With DFT (r2SCAN), we obtain for Mg substituting for Ga in a sheet of InGaSSe (1 in 9) a calculated maximum gap around the Fermi energy of 0.850 eV and a calculated energy separation between the highest filled and lowest empty states of 0.850 eV. With hybrid DFT (HSE06), we obtain for a Br dopant on a Cl site (Br<sub>Cl</sub>) in TlCoBiCl<sub>6</sub> [#149] (1/18 substitution) a calculated maximum gap around the Fermi energy of 3.937 eV, a calculated energy separation between the highest filled and lowest empty states of 3.937 eV, a total magnetization of the cell of 9 Bohr magnetons and a maximum spin magnetic moment on a single atom of 2.735 Bohr magnetons. With r2SCANh, we obtain for Ge<sub>6</sub>SSe<sub>4</sub>Te [#156] a calculated maximum gap around the Fermi energy of 0.598 eV and a calculated energy separation between the highest filled and lowest empty states of 0.598 eV. Calculations on Pb<sub>3</sub>SnS<sub>4</sub> [#166] with hybrid DFT (HSE06) yield a calculated maximum gap around the Fermi energy of 0.551 eV and a calculated energy separation between the highest filled and lowest empty states of 0.551 eV. With PBE0, we obtain for Ca<sub>2</sub>AsI [#156] a calculated maximum gap around the Fermi energy of 3.398 eV and a calculated energy separation between the highest filled and lowest empty states of 3.398 eV. Calculations on Na<sub>4</sub>LiI<sub>5</sub> [#71] with optB88-vdW yield a calculated maximum gap around the Fermi energy of 3.959 eV and a calculated energy separation between the highest filled and lowest empty states of 3.959 eV. Calculations on Hf2FePtSb2 [I-42d] with r2SCAN+rVV10 yield a calculated maximum gap around the Fermi energy of 1.300 eV and a calculated energy separation between the highest filled and lowest empty states of 1.300 eV. With hybrid DFT (HSE06), we obtain for the Ra_Rb defect (5-fold site) in RbSO2H [C2/m] (1 in 8) a calculated maximum gap around the Fermi energy of 1.812 eV, a calculated energy separation between the highest filled and lowest empty states of 1.812 eV, a total magnetization of the cell of 1 Bohr magnetons and a maximum spin magnetic moment on a single atom of 0.337 Bohr magnetons. Calculations on a neutral vacant La site (Va<sub>La</sub>) in double perovskite La<sub>2</sub>NiPtO<sub>6</sub> (40-atom simulation cell) with HISS (remark: doubtful) yield a calculated maximum gap around the Fermi energy of 2.262 eV, a calculated energy separation between the highest filled and lowest empty states of 0.996 eV, a total magnetization of the cell of 5 Bohr magnetons and a maximum spin magnetic moment on a single atom of 1.726 Bohr magnetons. In the lab, undoped Sr3V2O8 (R-3m) shows a band gap of 3.45 eV (powder, 295 K, UV-visible diffuse reflectance). Calculations on a Bi dopant on a vanadium site (Bi<sub>V</sub>) in palmierite-type Sr<sub>3</sub>V<sub>2</sub>O<sub>8</sub> (1/4 substitution) with DFT (r2SCAN) yield a calculated maximum gap around the Fermi energy of 2.492 eV and a calculated energy separation between the highest filled and lowest empty states of 2.492 eV. With SCAN+rVV10, we obtain for MgCdZn6S8 [P-42m] a calculated maximum gap around the Fermi energy of 2.515 eV and a calculated energy separation between the highest filled and lowest empty states of 2.515 eV. With DFT (PBEsol), we obtain for a Cl dopant on an O site (Cl<sub>O</sub>) (site 1 of 6) in CdHg<sub>2</sub>SeO<sub>6</sub> [#2] (1/24 substitution) (remark: doubtful) a calculated maximum gap around the Fermi energy of 0.491 eV. With DSH, we obtain for Cd<sub>6</sub>S<sub>2</sub>Se<sub>3</sub>Te [#157] a calculated maximum gap around the Fermi energy of 2.238 eV and a calculated energy separation between the highest filled and lowest empty states of 2.238 eV. Experiment gives undoped Zn3Ta2O8 (C2/c) a band gap of 4.5 eV (powder, UV-Vis diffuse reflectance). Calculations on a Sb dopant on a Zn site (Sb<sub>Zn</sub>) (site 2 of 2) in Zn<sub>3</sub>Ta<sub>2</sub>O<sub>8</sub> [#15] (1/6 substitution) with hybrid DFT (HSE06) yield a calculated maximum gap around the Fermi energy of 2.180 eV, a calculated energy separation between the highest filled and lowest empty states of 1.563 eV, a total magnetization of the cell of 1 Bohr magnetons and a maximum spin magnetic moment on a single atom of 0.158 Bohr magnetons. Calculations on Na2CdTiO4 [I-4] with hybrid DFT (HSE06) yield a calculated maximum gap around the Fermi energy of 4.345 eV and a calculated energy separation between the highest filled and lowest empty states of 4.345 eV. In the lab, undoped GaSe (R3m) shows a band gap of 2.0 eV. Calculations on a Re dopant on a Ga site (Re<sub>Ga</sub>) (site 1 of 2) in γ-GaSe (1/14 substitution) with rVV10 yield a calculated maximum gap around the Fermi energy of 0.372 eV and a calculated energy separation between the highest filled and lowest empty states of 0.372 eV. Experimentally, undoped Pb3O4 (P42/mbc) has a band gap of 2.1 eV (powder, optical). With hybrid DFT (HSE06), we obtain for a P dopant on an O site (P<sub>O</sub>) (3-fold site) in Pb<sub>3</sub>O<sub>4</sub> [#55] (1/16 substitution) a calculated maximum gap around the Fermi energy of 1.051 eV, a calculated energy separation between the highest filled and lowest empty states of 0.150 eV, a total magnetization of the cell of 1 Bohr magnetons and a maximum spin magnetic moment on a single atom of 0.421 Bohr magnetons. With DFT (PBEsol), we obtain for a Si dopant on an Al site (Si<sub>Al</sub>) (site 1 of 2) in Ga<sub>4</sub>Al<sub>3</sub>Sb<sub>7</sub> [#1] (1/6 substitution) a calculated maximum gap around the Fermi energy of 0.255 eV and a calculated energy separation between the highest filled and lowest empty states of 0.000 eV. With hybrid DFT (HSE06), we obtain for a Zn dopant on a Cd site (Zn<sub>Cd</sub>) (site 2 of 2) in Cd<sub>2</sub>AlBiO<sub>6</sub> [#146] (1/8 substitution) (remark: doubtful) a calculated maximum gap around the Fermi energy of 2.370 eV. Calculations on MgCu2SnSe4 [Pmn21] with PBEsol+D3(BJ) yield a calculated maximum gap around the Fermi energy of 0.630 eV and a calculated energy separation between the highest filled and lowest empty states of 0.046 eV. With hybrid DFT (HSE06), we obtain for As substituting for Te (next to 4 Hg) in Cd2Hg2ZnTe5 [I-4m2] (10% As) a calculated maximum gap around the Fermi energy of 0.645 eV and a calculated energy separation between the highest filled and lowest empty states of 0.000 eV. Calculations on a neutral Sb-on-Te antisite defect (Sb<sub>Te</sub>) (3-fold site) in a sheet of Bi<sub>2</sub>Sb<sub>2</sub>Se<sub>3</sub>Te<sub>3</sub> (20-atom simulation cell) with LAK (remark: doubtful: the cells may differ in a second way, such as a distortion that only some of them made, so their differences needn't come from the stated change) yield a calculated maximum gap around the Fermi energy of 0.489 eV and a calculated energy separation between the highest filled and lowest empty states of 0.273 eV. Calculations on a Te dopant on a P site (Te<sub>P</sub>) (next to 4 Ga) in InGa<sub>3</sub>P<sub>4</sub> [#38] (1/16 substitution) with DFT-LDA yield a calculated maximum gap around the Fermi energy of 0.952 eV and a calculated energy separation between the highest filled and lowest empty states of 0.000 eV. Experimentally, undoped LaVO4 (monoclinic monazite, P21/c) has a band gap of 3.5 eV (powder). Calculations on a Ce dopant on a vanadium site (Ce<sub>V</sub>) in zircon-type LaVO<sub>4</sub> (1/6 substitution) with mBEEF yield a calculated maximum gap around the Fermi energy of 1.736 eV and a calculated energy separation between the highest filled and lowest empty states of 0.000 eV.